When dissociative electron attachment to gas-phase Pd(PF3)3 producing Pd(PF3)2⁻ and PF3 is calculated with r2SCAN-D4//ωB97X-D3(BJ) (remark: not checked against measurements), the 0 K thermochemical threshold energy is 0.18 eV.
We ran harmonic transition-state theory on rev-vdW-DF2 on the reaction CoH(PF2)* → Co(PF2)* + H* on Al/Co-terminated CoAl(110) (remark: this method missed its lab check on barriers) and found that its log10 k_fwd (s⁻¹) at 200 °C is 11.9, its log10 k_fwd (s⁻¹) at 300 °C is 12.1, its log10 k_fwd (s⁻¹) at 400 °C is 12.2 and its log10(k_rev/s⁻¹) at 300 °C, per site at unit coverages is 11.5.
When the second transition state of Si-O bond breaking during aqueous etching of SiO2 with NH3 (modeled by the Si(OH)3-OSi(OH)3 cluster) (3 further explicit waters, etchant at 1 mol/L, associative path; at this point: Si-O breaks) is calculated with ωB97M-V/SMD//B3LYP-D4, the WBI(Si–O_leaving) is 0.12, the IAO atomic charge at the Si centre is 1.90 e and the IAO partial charge of the leaving oxygen atom is -1.04 e.
We ran r²SCAN on a Ga atom (bonded to 4 O; 2.93 Å from the defect) at an O vacancy holding two H (charge 0; as two H on metals; the missing O was bonded to 1 In and 2 Ga; nearest metals Ga at 2.1 Å, Ga at 2.4 Å, In at 2.5 Å, Ga at 2.9 Å and Ga at 3.3 Å) in a-In–Ga–Zn–O with cation ratio In:Ga:Zn = 1:4:1 (remark: such values missed their lab check; a learned potential made the glass) and found that its ⁷¹Ga C_Q is -11.3 MHz and its asymmetry parameter η of the electric field gradient tensor is 0.65.
We ran r2SCAN ΔSCF on HSE06 geometries on an O atom (bonded to 1 Si at 1.61 Å and 1 Al at 1.74 Å with an angle of 132°; 5.3 Å from the defect's centre; 0.5 Å into the amorphous Al2O3 from the interface) at an O vacancy (charge 0; 0.6 Å into the amorphous Al2O3 from the interface) in a stack of amorphous SiO2 with an amorphous Al2O3 overlayer (remark: atoms' shifts narrowly missed their lab check; one small model of the interface) and found that its defect-induced shift in the O 1s binding energy of the same atom is 0.00 eV.
We ran r2SCAN-D4//PBE0-D3(BJ) on the gas-phase reaction [ScF3]2 → 2 ScF3 (remark: not checked against measurements) and found that its dissociation enthalpy at 298 K is 237.9 kJ mol⁻¹.
We ran transition-state theory on RPBE//r2SCAN+rVV10 on the reaction AsH3(g) → AsH2* + H* (dissociative adsorption) at the two atoms of one dimer (bare Ge and bare Ge) on clean Ge-terminated Si(001)-(2×1) (2.36 nm² cell) (remark: r2SCAN+rVV10 missed its lab check on barriers) and found that its common logarithm of the barrier-crossing frequency per free site, in s⁻¹, from the gas at 1 Torr and 400 °C is -1.7, its common logarithm of the barrier-crossing frequency per free site, in s⁻¹, from the gas at 1 Torr and 600 °C is -0.7, its common logarithm of the barrier-crossing frequency per free site, in s⁻¹, from the gas at 1 Torr and 800 °C is 0.0 and its common logarithm of the barrier-crossing frequency per free site, in s⁻¹, from the gas at 1 Torr and 1000 °C is 0.5.
We ran r2SCAN-D4//ωB97X-D3(BJ) on gaseous MoCl(CO)2 (name: dicarbonylchloromolybdenum) (remark: a ground state's spin is unsure) and found that its doublet–quartet electronic energy gap (ED − EQ) is 0.04 eV.
When the anation of [ZrF5(H2O)]⁻ by F⁻ to [ZrF6]²⁻ in aqueous media (leaving group H2O) is calculated with r2SCAN-D4/SMD//B3LYP-D4 with 12 explicit outer waters (remark: the same calculation in ωB97M-V/SMD missed its lab check; the method's mean absolute error on like measurements is 1.9 log units), the base-10 logarithm of the binding constant K at 25 °C is 3.5.
We ran ωB97M-V//ωB97X-D3(BJ) on the gas-phase dissociation GeCl3(OPh)⁻ → GeCl3⁻ + OPh (remark: not checked against measurements) and found that its ΔE of dissociation at 0 K is 0.76 eV.
We ran a collision-limit estimate on r2SCAN-D4//PBE0-D3(BJ) on the gas-phase reaction SiCl2(NH2)2 → SiCl2(NH2) + NH2 (remark: not checked against measurements) and found that its log10 of the upper limit to the high-pressure-limit rate constant (s⁻¹) at 200 °C is -29.0, its log10 of the upper limit to the high-pressure-limit rate constant (s⁻¹) at 300 °C is -20.7 and its log10 of the upper limit to the high-pressure-limit rate constant (s⁻¹) at 400 °C is -14.8.
We ran HSE on Ge-site Ir in α-GeTe (space group No. 160) and found that its shortest Ir–Te bond length, q = +1 is 2.68 Å, its displacement of Ir from the lattice site in charge state +1 is 0.29 Å, its shortest Ir–Ge bond length, q = -3 is 2.44 Å and its displacement of Ir from the lattice site in charge state -3 is 3.00 Å.
When the reaction Al-O + H2O → Al-OH + H-O of one molecule with one Al-O bond in amorphous Al2O3 (at one 1.78 Å bond picked as typical, with the attacked Al bonded to 5 O, and the leaving O to 3 Al at angles of 129° and 136° to the bond) is calculated with rev-vdW-DF2 on r2SCAN+rVV10 geometries (remark: barely checked against measurements; a learned potential made the glass; other bonds change too; probably about 0.2 eV too low, to judge by coupled cluster on molecules; the search is unsure in glasses with a metal; the attacked bond doesn't fully break; a higher saddle may lie on the way), the transition-state energy relative to the gas-phase molecule and pristine glass is 1.82 eV.
When Sn at a Σ = 7 (321)[-111] symmetric tilt boundary in BCC Mo (most stable site, one solute atom per 0.93 nm²) is calculated with r²SCAN, the smallest Sn-Mo spacing around the Sn solute is 2.77 Å, the atoms-in-molecules (AIM) charge of the Sn solute atom is -0.18 e and the Voronoi atomic volume of segregated Sn is 19.4 Å³.
We ran RPBE//r2SCAN+rVV10 on the reaction BuCCH → C6H10* (in which its C bonds to the surface's N; BuCCH = 1-hexyne) on bare TiN(100) slab (1.16 nm² cell) (remark: not checked against measurements) and found that its reaction energy to the adsorbed products, relative to the separated reactants is 0.40 eV.
We ran HSE on N on C's site next to a vacancy of Si in 3C-SiC (space group F-43m) (3C polytype, charge 0, spin 3/2, about C3v symmetry, nucleus: C with 4 Si at 1.88 to 1.90 Å, 2.91 Å from the atom with the most spin, mean of 6 alike) (remark: a state with opposed spins is lower; not HSE06's ground state) and found that its ¹³C hyperfine A-tensor eigenvalue closest to zero is 4.57 MHz, its intermediate-magnitude principal value of the ¹³C hyperfine tensor is 4.62 MHz, its largest-magnitude principal value of the ¹³C hyperfine tensor is 9.13 MHz and its core contribution to A_iso(¹³C) is -1.44 MHz.
When Hf-site Si next to a Cu interstitial in monoclinic HfO2 (space group No. 14) (charge +1, C1 symmetry, local vibrational mode: the only one, mainly a stretch of O-Si) is calculated with HSE06 at r2SCAN's lattice (remark: its lab check passed, but had no case like this; the structure may be metastable in r2SCAN; may lie within the host's longitudinal optical band), the harmonic wavenumber ν̃ is 860 cm^-1.
When the reaction SiH3OCH(CH2N(CH3)2)(CH3)* → SiH2OCH(CH2N(CH3)2)(CH3)* + H* on Cu(111) is calculated with RPBE//rev-vdW-DF2 (remark: not checked against measurements), the reaction energy with each species adsorbed separately is 0.08 eV.
When an O atom (neighbours Ga at 1.82 Å (which has 4 O), Zn at 1.97 Å (5 O), In at 2.03 Å (6 O)) in amorphous In-Ga-Zn oxide (In:Ga:Zn = 1:3:6) (defect-free, quenched sample 4, 1 eV broadening, energy scale calibrated to ZnO's measured peak) is calculated with LAK with a full core hole on r2SCAN geometries (remark: such values missed their lab check; a learned potential made the glass), the oxygen K-edge XAS onset (0.25 Mb cross-section threshold) is 531.89 eV, the O K-edge XAS centroid (528–548 eV) is 538.62 eV, the O K-edge NEXAFS peak position (1st of 2) is 534.0 eV and the E_peak (O K-edge XAS, 2nd of 2 peaks) is 536.4 eV.
We ran DLPNO-CCSD(T)/CBS//B3LYP-D4 plus ωB97M-V/SMD solvation on the aqueous cleavage of the Si-O bond of Si(OH)2(O⁻)-OSiH3 (a cluster model of SiO2 in an alkali) by acid hydrolysis with H3O⁺ (3 further explicit waters, etchant at 1 mol/L, associative path) (remark: this method missed its lab check) and found that its ΔG of the reactant complex vs. separated reactants (25 °C) is -69.7 kJ mol⁻¹, its free energy of the Si–O bond-forming transition state TS1 relative to the isolated reactants at 25 °C is -21.0 kJ mol⁻¹, its G(first intermediate, adduct) − G(separated reactants) at 25 °C is -22.0 kJ mol⁻¹, its G_rel of intermediate 2 (adduct, 25 °C, reference: reactants at infinite separation) is 13.3 kJ mol⁻¹ and its Gibbs free energy change from the separated reactants to the product complex at 25 °C is -50.1 kJ mol⁻¹.
When the band of the Si-O stretch of OH bonded to Si (mixed with the motion of the slab's own bonds; the lower in wavenumber of 2 such; one mode per cell) at the reacting site after the step O-H* + HfCl4 → O-HfCl3* + HCl on (101)-oriented alpha-cristobalite SiO2 with 4.9 Q3 Si-OH surface sites per nm² (1.6 nm² cell) is calculated with GGA-PBEsol (remark: the product may have lower forms), the average length of the bonds undergoing the stretching vibration is 1.643 Å.
When an isolated pair of neutral Al and In atoms (lowest electronic state found, spin-unrestricted) is calculated with scalar-relativistic r2SCAN, the twice the total spin projection (2S_z) at 0.5 Å is 0.00, the twice the total spin projection (2S_z) at 0.6 Å is 0.00, the twice the total spin projection (2S_z) at 0.7 Å is 0.00, the twice the total spin projection (2S_z) at 0.8 Å is 2, the twice the total spin projection (2S_z) at 0.9 Å is 2 and the twice the total spin projection (2S_z) at 1 Å is 2.
When the nearest metal to an H on metal at an O vacancy holding one H (charge +1) in a-In–Ga–Zn–O with cation ratio In:Ga:Zn = 2:1:1 is calculated with r2SCAN ΔSCF (remark: not checked against measurements; a learned potential made the glass), the 1σ scatter in ΔEB(Ga 2p) over 7 sites where the atom is Ga is 0.22 eV.
We ran a collision-limit estimate on r2SCAN-D4//PBE0-D3(BJ) on the gas-phase reaction SnH2(C2H4) → SnH2 + C2H4 (remark: not checked against measurements) and found that its log10 of the upper limit to the high-pressure-limit rate constant (s⁻¹) at 200 °C is 9.1, its log10 of the upper limit to the high-pressure-limit rate constant (s⁻¹) at 300 °C is 10.4 and its log10 of the upper limit to the high-pressure-limit rate constant (s⁻¹) at 400 °C is 11.3.
When B1 LuS is calculated with GGA-PBEsol, the a-axis lattice constant is 5.308 Å. Experimentally, it has a = 5.348 Å (diffraction).
We ran RPBE//rev-vdW-DF2 on the surface dissociation step CH3CH2CH2* + * → CH3CH2CH* + H* on Ni/Si-terminated NiSi(111) (remark: the barrier may be too low, as DFT didn't follow the whole path) and found that its forward activation barrier from the adsorbed reactant is 1.47 eV.
When a freestanding 2.29-nm-thick (110)-oriented thin film of Rh (space group No. 225) (17 atomic layers, 300 K, current along [1-10]) is calculated with PBEsol + non-self-consistent spin-orbit coupling on rescaled r2SCAN geometries (remark: not checked against measurements; functionals differ widely on its moments), the Sharvin conductance per unit width with EF shifted by -0.2 eV is 45.9 G₀/nm, the Sharvin conductance per unit width with EF shifted by -0.1 eV is 47.6 G₀/nm, the Sharvin conductance per unit width with EF shifted by +0.1 eV is 48.7 G₀/nm and the Sharvin conductance per unit width with EF shifted by +0.2 eV is 49.2 G₀/nm.
When Be-site C in alpha-BeO (charge +2, no free-carrier scattering, 1e20 defects/cm³) is calculated with PBEsol (partly with r2SCAN force constants) + T-matrix and Boltzmann transport (remark: the same calculation in r2SCAN missed its lab check on dopants that give free carriers; the defect's scattering is probably a little low), the ⟨τph-def⁻¹⟩ at 3 THz is 0.22 ns⁻¹, the ⟨τph-def⁻¹⟩ at 4 THz is 0.83 ns⁻¹, the ⟨τph-def⁻¹⟩ at 6 THz is 6.9 ns⁻¹, the ⟨τph-def⁻¹⟩ at 8 THz is 38 ns⁻¹, the ⟨τph-def⁻¹⟩ at 12 THz is 160 ns⁻¹ and the ⟨τph-def⁻¹⟩ at 16 THz is 220 ns⁻¹.
When a Zn atom (neighbours O at 1.94, 2.02, 2.05 and 2.13 Å; nearest metal Ga at 2.95 Å; 1.86 Å from the defect) at an O vacancy (charge +1; the missing O was bonded to 2 Ga and 1 Zn; nearest metals Ga at 1.6 Å, Zn at 1.9 Å, Ga at 2.5 Å, Ga at 3.0 Å and In at 3.5 Å) in amorphous In-Ga-Zn oxide (In:Ga:Zn = 1:3:2) is calculated with r²SCAN (remark: not checked against measurements; a learned potential made the glass; it may ionize in a larger cell; the isotropic part lacks core polarization; this form is never the stable one in HSE06), the A_iso(⁶⁷Zn) is 49.0 MHz, the ⁶⁷Zn hyperfine coupling Axx (smallest-magnitude principal value) is 46.2 MHz, the intermediate-magnitude ⁶⁷Zn A-tensor principal component is 47.1 MHz and the largest-magnitude principal component of the zinc-67 hyperfine interaction is 53.7 MHz.
When the reaction Al(N(CH3)2)3Cl* → Al(N(CH3)2)3* + Cl* on Al-terminated RuAl(100) is calculated with optB88-vdW//rev-vdW-DF2 (remark: this method puts whole depositions too far uphill), the reaction energy with each species adsorbed separately is 0.12 eV.
We ran HISS on O-site vacancy in an amorphous InGaZnO4 model cooled at 270 K/ps (168-atom sample no. 6) (remark: a learned potential made the glass; not checked against measurements) and found that its defect level +2/0 below EC (positive = below the CBM), with each charge state at its minimum-energy site is 0.12 eV.
We ran r2SCAN + a Boltzmann size-effect model on gamma-TiCu (space group P4/nmm) ((100) top surface, current in that plane and perpendicular to [010], single crystal with fully diffuse surfaces) (remark: not checked against measurements; its bulk resistivity comes from a calculation that missed its lab check) and found that its 295 K resistivity of a 5 nm-thick film is 41.0 uOhm cm, its 295 K resistivity of a 10 nm-thick film is 33.6 uOhm cm and its 295 K resistivity of a 20 nm-thick film is 29.7 uOhm cm.